First-principles data

B2 RhIn, -1% (001) biaxial strain / SevenNet-0 (machine-learned potential) / volume per atom 17.0 Å³/atom [experiment: unstrained RhIn (Pm-3m): volume 16.32 Å³/atom (diffraction)]
Pt2Cu (C2/c) / r2SCAN+SOC / average DOS within approximately ±0.2 eV of the Fermi level 1.085 states/eV per atom
SrGaAlTe2S2 (Pnc2) / hybrid DFT (HSE06) / calculated band-gap energy 2.84 eV
Rh2Ni4In2BC (I4/mmm) / DFT (r2SCAN) / ΔE_f -0.19 eV atom⁻¹
SrCuSeF (P4/nmm), -1% uniaxial strain along [110] / GLLB-SC / calculated band-gap energy 2.93 eV [experiment: SrCuSeF (P4/nmm): optical gap 2.8 eV (at an unstated temperature, by optical transmission, on a film)]
TaCrSiC3 (P3m1), on the lattice of TaMoSiC3 / DFT (r2SCAN) (remark: without LO-TO splitting) / maximum zone-center phonon frequency (no LO-TO splitting) 738 1/cm
InAlPAs (Pmm2), uniaxial strain ε = +1.5% along [001] / PET-MAD-S 1.6 (machine-learned potential) (remark: without LO-TO splitting) / maximum zone-center phonon frequency (no LO-TO splitting) 417 1/cm
Cs2Te5 (C2/m) / vdW-DF3-opt1 (remark: doubtful: it includes the strain energy of another functional's geometry) / ΔE_f -0.58 eV atom⁻¹
CaO (P63/mmc) / DFT-PBEsol / modulus of rigidity (Hill average) 35.01 GPa / VRH Young's modulus 93.36 GPa / ΔE relative to the B1 phase 90.10 meV atom⁻¹ / Poisson's ratio (Voigt–Reuss–Hill average) 0.333 [experiment: CaO (Fm-3m): shear modulus 81 GPa, Young's modulus 181 GPa (polycrystal, 273 K); CaO (rock salt, Fm-3m): Poisson's ratio 0.218 (298 K, Hill average of single-crystal constants, pulse ultrasonics)]
LaTi2SnC (P4/mmm) / SCAN+rVV10 (remark: doubtful: the cells may be in different spin or electronic states, so their differences needn't come from the stated change) / average DOS within approximately ±0.2 eV of the Fermi level 0.680 states/eV per atom
DyPtSi3 (I4mm) / DFT-PBEsol / average DOS within approximately ±0.2 eV of the Fermi level 1.571 states/eV per atom / spin polarization near the Fermi level -81.06 % / largest atomic spin magnetic moment 4.597 Bohr magnetons
BaB2ZrO6 (R-3) / DFT-PBEsol / volume per atom 13.0 Å³/atom [experiment: BaB2ZrO6 (R3c): volume 13.07 Å³/atom (diffraction)]
Na2Cu2HfTe4 (C2/m) / DFT-PBEsol / Debye temperature from elastic constants 164.1 K
Cs2Rb2OIBr (I4mm) / hybrid DFT (HSE06) / volume per atom 42.3 Å³/atom
Na2AcLaSe4 (P2/m) / DFT-PBEsol (remark: doubtful) / electron effective mass m* 0.55 m_e
YTaN2 (P63/mmc), on the lattice of ScTaN2 / DFT-PBEsol (remark: doubtful) / intrinsic resistivity at 300 K 19.8 μΩ cm
AlPS4 (I-4), +0.5% (001) biaxial strain / DFT (r2SCAN) (remark: without LO-TO splitting) / maximum zone-center phonon frequency (no LO-TO splitting) 546 1/cm
NaAlGeO4 (I-4) / DFT-PBEsol (remark: without LO-TO splitting) / maximum zone-center phonon frequency (no LO-TO splitting) 858 1/cm
In2AlGaPAs3 (Cm) / hybrid DFT (HSE06) / lowest optical-branch frequency at the BZ center (negative for an imaginary mode) 72.95 1/cm
ordered Sn0.375Ge0.25Si0.375 (Cm) / PET-OMat-S (machine-learned potential) / isotropic aggregate V_P 4.729 km s⁻¹ / polycrystalline shear wave velocity 2.821 km s⁻¹ / Debye temperature from elastic constants 310.5 K
ZnZrO3 (R3c) / DFT-PBEsol (remark: without LO-TO splitting) / maximum zone-center phonon frequency (no LO-TO splitting) 727 1/cm
CaZnAsH (R-3m) / DFT (LDA) / calculated smallest direct gap 1.581 eV
Bi2Si2O7 (C2/m) / MACE-MPA-0 (machine-learned potential) / lowest optical-branch frequency at the BZ center (negative for an imaginary mode) 59.19 1/cm
ScSnTe (P4/nmm), external pressure of 4 GPa / PET-OMat-S (machine-learned potential) (remark: without LO-TO splitting) / maximum zone-center phonon frequency (no LO-TO splitting) 217 1/cm